Computed values

| crystal | space group | system | functional | average volume per atom [Å3/atom] | lab value |
|---|---|---|---|---|---|
| Sn3Pb4S7 | Imm2 | under uniaxial strain of -4.5% in the [100] direction | DFT (PBEsol) | 24.4 | - |
| Zr2PdS6 | P-1 | - | rev-vdW-DF2 | 20.1 | - |
| CdPb6Se7 | I4/mmm | - | r2SCAN meta-GGA | 28.7 | - |
| C10H8Br2I2Sb2Pt | P-1 | - | rVV10 | 16.1 | - |
| Mo2AgLuO8 | P-3m1 | - | PET-OMat-S (machine-learned potential) | 17.0 | - |
| C2P2Te3 | Pnma | - | rVV10 | 29.0 | - |
| RhTi2 | I4/mmm | under an applied pressure of 5 GPa | PET-OMat-S (machine-learned potential) | 15.0 | - |
| Pt2Mo | Immm | under an applied pressure of 4 GPa | MEAM (force field) | 14.7 | Pt2Mo (Immm) at ambient pressure: volume = 14.77 Å³/atom (diffraction) |
| AlAgO2 | P63/mmc | +1.2% isotropic strain within the (11-20) plane | PET-OMAD-S (machine-learned potential) | 11.2 | unstrained AlAgO2 (P63/mmc): volume = 11.09 Å³/atom (diffraction) |
| Cr2N | P42/mnm | - | r2SCAN+rVV10 | 9.6 | Cr2N (P-31m): volume = 9.97 Å³/atom (diffraction) |
| AlInCaSe4 | I-4 | +1% isotropic strain within the (100) plane | OFR2 | 28.2 | - |
| Ga3SbAs2 | I-4m2 | - | r2SCAN meta-GGA | 24.7 | - |
| MgLa2GeO6 | R-3 | -2% biaxial strain in the (0001) plane | MACE-MPA-0 (machine-learned potential) | 11.7 | - |
| delafossite CoPtO2 | - | - | r2SCAN meta-GGA | 10.3 | - |
| Rb2CaSe2O8 | R-3m | -1.5% biaxial strain in the (0001) plane | HSE06 hybrid DFT | 15.7 | - |
| NbTe | P63/mmc | - | HSE06 hybrid DFT | 21.0 | - |
| Zr3GaN | Cmcm | -2% uniaxial strain along [001] | r2SCAN meta-GGA | 17.0 | - |
| Cu2Cd3Ca2 | C2/m | -1.6% isotropic strain within the (001) plane | r2SCAN meta-GGA | 21.4 | - |
| WInOCl4 | C2/m | - | DFT-LDA | 20.2 | - |
| CrIr2 | C2/m | - | HSE06 hybrid DFT | 13.0 | - |
| AlCu3Nb | Cmcm | under uniaxial strain of +1.5% in the [001] direction | r2SCAN meta-GGA | 13.5 | - |
| Hf3Te2Se | R32 | - | M06-SX | 21.6 | - |
| ZnNiSm2O6 | C2/m | - | PET-OMat-S (machine-learned potential) | 11.4 | - |
| In3GaAs2Sb2 | Pmm2 | - | DFT-LDA | 29.2 | - |
| CdI2-type HfSe2 | - | - | DFT-LDA | 23.0 | - |
| NbSeS | R-3m | - | rev-vdW-DF2 | 20.8 | - |
| C2N4O4S3 | C2/c | - | DFT-LDA | 13.7 | volume = 15.61 Å³/atom (293 K, diffraction) |
| C16H8Br8GaS4Se8 | C2/c | under uniaxial strain of -0.5% in the [001] direction | r2SCAN+D3(BJ)-ATM | 18.9 | unstrained C16H8Br8GaS4Se8 (C2/c): volume = 19.03 Å³/atom (293 K, diffraction) |
| AgNi | Pmma | - | EAM (force field) | 14.5 | - |
| AlCr2V3 | P4/mmm | - | HSE06 hybrid DFT | 12.7 | - |
| rhombohedral WS2 | - | under uniaxial strain of +1.5% in the [1-100] direction | r2SCAN+D3(BJ) | 18.1 | unstrained WS2 (R3m): volume = 17.74 Å³/atom (diffraction) |
| Ti2TaC | Cmmm | - | DFT (PBEsol) | 14.0 | - |